DFT results

SG4 run on Bi5As3Te6 in Pm, no. 6 finished: formation energy = -0.1 eV per atom
BLYP run on calcium thiosilicate in Fddd, no. 70 finished: theoretical band gap = 2.6 eV
EAM (force field) run on Ta8Mo in I4/mmm, no. 139, (100) surface, 14.7 Å thick film finished: surface energy = 2.4 J/m²
r2SCAN meta-GGA run on L12-ordered Au3Cu, cobalt on the gold site, 1/24 substitution finished: substitution energy = 0.5 eV
optPBE-vdW run on Mg3HgS4 in Cmmm, no. 65, phosphorus on the sulfur site (next to 2 Hg and 4 Mg), 1/16 substitution (remark: doubtful) finished: net spin moment of the cell = 0.190 μB, largest spin moment on one atom = 0.027 μB
DFT-LDA run on hafnium pentatelluride in Cmcm, no. 63 finished: theoretical gap between filled and empty levels = 0.000 eV
MACE-MPA-0 (machine-learned potential) run on La2MnRh4B4 in C2/m, no. 12 finished: formation energy = -0.6 eV per atom
r2SCAN meta-GGA run on LaAgSb2 in P4/nmm, no. 129, neutral interstitial boron, 32-atom supercell, elemental reference states finished: formation energy = 2.8 eV
r2SCAN+SOC run on hP16-tungsten triboride, neutral interstitial nitrogen, supercell size: 48 atoms finished: density of states within about 0.4 eV of the Fermi level = 0.150 states/eV per atom
HSE06 hybrid DFT run on Mg2Zn3S4O in C2 finished: formation energy = -1.3 eV per atom
GGA-PBEsol run on LiRhGa2 in Fm-3m, Fe substituting for Rh, 1 in 8 finished: substitution energy = 1.5 eV
SCAN+rVV10 run on Zr4PdAg in P4/mmm, neutral Zr vacancy (13-fold site), 24-atom cell finished: density of states within about 0.4 eV of the Fermi level = 0.757 states/eV per atom
WC run on A15 Zr3Au in Pm-3n, In substituting for Au, 1 in 8 finished: density of states within about 0.4 eV of the Fermi level = 1.021 states/eV per atom
HSE06 hybrid DFT run on ScHfIrCo in F-43m, no. 216, (110) surface, 9.0 Å thick film finished: density of states within about 0.2 eV of the Fermi level = 0.451 states/eV per atom, spin polarisation near the Fermi level = 3.57 %, largest spin moment on one atom = 1.750 μB
DFT-LDA run on La2NiCuO6 in R-3, no. 148 finished: density of states within about 0.2 eV of the Fermi level = 0.366 states/eV per atom
r2SCAN meta-GGA run on La5Sb3Br in P63/mcm, no. 193, neutral antisite antimony on the bromine sublattice, supercell size: 36 atoms finished: mean outward shift of the defect site's first shell of neighbours = -0.009 Å, largest shift of a host atom = 0.101 Å
DFT-LDA run on TiTaNi2Si2 in Amm2, no. 38, (010) surface, 5.9 Å thick film finished: density of states within about 0.2 eV of the Fermi level = 0.966 states/eV per atom
GGA-PBEsol run on CoPtNi3Al3 in P4mm, no. 99, neutral cobalt vacancy, 32-atom supercell, elemental reference states finished: formation energy = 1.3 eV
r2SCAN+rVV10 run on B1 yttrium antimonide finished: density of states within about 0.2 eV of the Fermi level = 0.114 states/eV per atom
r2SCAN meta-GGA run on In2Ga2Al3As7 in Cm, no. 8 finished: lattice constant a = 7.098 Å, lattice constant b = 4.098 Å, lattice constant c = 23.59 Å
PET-OMat-S (machine-learned potential) run on Ba8Mg in I4/mmm, no. 139, (110) surface, 10.1 Å thick film finished: surface energy = 0.2 J/m²
HSE06 hybrid DFT run on VMoN2 in P-6m2, no. 187, (11-20) surface, 7.0 Å thick film finished: work function = 4.7 eV
MS0 run on hexagonal gallium(III) sulfide in P61, no. 169 finished: theoretical widest gap near the Fermi level = 2.412 eV, theoretical gap between filled and empty levels = 2.412 eV; vs expt.: Ga2S3 (monoclinic, Cc): band gap 3.05 eV (single crystal, 300 K, thermoreflectance)
r2SCAN meta-GGA run on GaAlBAs3 in Imm2, no. 44, (100) surface, 3.8 Å thick film finished: theoretical smallest direct gap = 1.566 eV